Computed values

Sc2Zr3N4 (P-3m1); SevenNet-0 (machine-learned potential); heat of formation -1.68 eV/atom
Ir3Sn4 (R-3m); optPBE-vdW; heat of formation -0.19 eV/atom
MoIr2 (P6/mmm); MACE-MPA-0 (machine-learned potential); heat of formation -0.08 eV/atom
Ga2B2N3Sb (R3m); PET-MAD-S 1.6 (machine-learned potential) (remark: doubtful: it includes the strain energy of another functional's geometry); heat of formation -0.33 eV/atom
CdBiP (C2); DFT-PBEsol; heat of formation 0.06 eV/atom
AlGaSe2Te (R3m); rev-vdW-DF2; heat of formation -0.53 eV/atom
PbHg4S5 (I4/mmm); DFT-HSE06 (remark: doubtful: it includes the strain energy of another functional's geometry); heat of formation -0.08 eV/atom
Ca2V2Ni11Pd (I4/mmm); DFT-r2SCAN; heat of formation -0.01 eV/atom
ordered CdS0.25Se0.5Te0.25 (R3m); DFT-r2SCAN; heat of formation -0.59 eV/atom
AuSnBi (I4mm); DFT-HSE06 (remark: doubtful: it includes the strain energy of another functional's geometry); heat of formation 0.07 eV/atom
Sn2ZrSeTe5 (P3m1); DFT (LDA) (remark: doubtful: it includes the strain energy of another functional's geometry); heat of formation -0.38 eV/atom
OsBi6O12 (R-3); DFT (LDA) (remark: doubtful: it includes the strain energy of another functional's geometry); heat of formation -1.46 eV/atom
Cd2Sn3O8 (C2/m); SevenNet-l3i5 (machine-learned potential); heat of formation -1.46 eV/atom
FePt (Pm-3m); SCAN+rVV10 (remark: not the ground state); heat of formation -0.28 eV/atom [observed: FePt (P4/mmm): formation enthalpy -46 kJ/mol (high-temperature direct synthesis calorimetry)]
Pb4CdS4Te (I4/m); DFT-HSE06 (remark: doubtful: it includes the strain energy of another functional's geometry); heat of formation -0.50 eV/atom
Zr2Ta2NbNi (C2/m); DFT-PBEsol; heat of formation -0.08 eV/atom
Au2CuSn (Fm-3m); WC; heat of formation 0.00 eV/atom
Sc2Se3 (Immm); DFT-HSE06; heat of formation -1.46 eV/atom
IrPtNi4Al6 (I4mm); OFR2; heat of formation -0.74 eV/atom
Ba3Cu2O5 (Immm); DFT-PBEsol; heat of formation -1.88 eV/atom
YB12 (Fm-3m); DFT-HSE06 (remark: doubtful: it includes the strain energy of another functional's geometry); heat of formation -0.25 eV/atom
CsKAl2Pb2 (P4mm); PET-MAD-S 1.6 (machine-learned potential); heat of formation -0.17 eV/atom
Sc3VC2P2 (P-3m1); r²SCAN+SOC (remark: doubtful: it includes the strain energy of another functional's geometry); heat of formation -0.94 eV/atom
Ca2SO (Pmma); DFT-PBEsol; heat of formation -2.34 eV/atom
RbAuS2O8 (P-1); DFT-PBEsol; heat of formation -1.32 eV/atom
HfNbSnS6 (P-31c); r²SCAN+D3(BJ); heat of formation -1.17 eV/atom
Ti2Nb2CN (P3m1); MS2 (remark: doubtful: it includes the strain energy of another functional's geometry); heat of formation -0.87 eV/atom
MgInGaTe4 (I-4); DFT-r2SCAN (remark: doubtful: it includes the strain energy of another functional's geometry); heat of formation -0.62 eV/atom
Zr2Si (I4/mcm); OFR2; heat of formation -0.80 eV/atom [observed: formation enthalpy -50 kcal/mol (CuAl2 type, 298 K)]
In5GaAs2Sb4 (Pm); DFT-PBEsol; heat of formation -0.01 eV/atom
Sc2BiSb (P3m1), P3m1 order with 12% unlike pairs; MACE-MPA-0 (machine-learned potential); heat of formation -0.81 eV/atom
ordered IrBiTe0.25S0.75 (R3); MACE-MPA-0+D3(BJ) (machine-learned potential); heat of formation -0.31 eV/atom